When MnCo₃ in Immm is calculated with r2SCAN, the theoretical band gap is 0.0 eV.
When ErHfZnSi₂ in P4/nmm is calculated with r2SCAN, the energy of formation is -0.5 eV/atom.
When GdBiO3 (fluorite-type cubic, Fm-3m) is measured, the band gap is 2.25 eV (powder, UV-Vis diffuse reflectance). When GdBiO₃ in R3̄ is calculated with HSE06, the theoretical least direct gap is 3.89 eV.
We ran r2SCAN on ScMnSi₂ in Pmmn and found that its net moment is 0.0 μB/atom.
When Mg2TiNbO5N in P-1 is calculated with r2SCAN, the bulk modulus is 170 GPa.
When B2S3 in P1 is calculated with HSE06, the theoretical least direct gap is 3.77 eV.
When ilmenite-type MnIrO₃ is calculated with r²SCAN+U, the density is 8.86 g/cm³ and the states at Fermi level is 0.443 per eV per atom.
We ran r²SCAN+rVV10 on Co₃Ag₃Sb₄ in C2/m and found that its net moment is 0.0 μB/atom.
We ran r2SCAN on YPt₇In₂ in I4/mmm and found that its net moment is 0.0 μB/atom.
When Ti2FeCo2Sb3 in P3m1 is calculated with r2SCAN, the theoretical least direct gap is 0.28 eV.
When ZnGa₂SnN₄ in Pmn2₁ is calculated with r2SCAN, the shear modulus is 90 GPa and the Young's modulus is 229 GPa.
When Mn₂CoGe in Imm2 is calculated with r2SCAN, the volume is 13 Å³/atom.